Simulation summary

AgCu3Pt4As8 (space group #164) by MACE-MPA-0 (machine-learned potential) => lowest q = 0 optical phonon frequency ν_opt (minus sign if imaginary) 36.39 cm-1
α-boric oxide (space group #152), +1.5% uniaxial strain along [0001] by DFT-r2SCAN => average volume per atom 9.2 Å3/atom; vs measured: unstrained B2O3 (P3121): volume 9.05 Å³/atom (diffraction)
Pb3MgS4 (space group P4/mmm) by PET-MAD-S 1.6 (machine-learned potential) => C44 15.35 GPa, Poisson's ratio (Voigt–Reuss–Hill average) 0.298, longitudinal sound velocity vl (polycrystalline) 3.792 km/s, vt (polycrystal) 2.035 km/s, Debye temperature ΘD from the average sound velocity 231.5 K
SrGe2I6 (space group #12) by mBEEF (remark: doubtful) => direction-averaged hole mass mh (harmonic mean) 1.324 m_e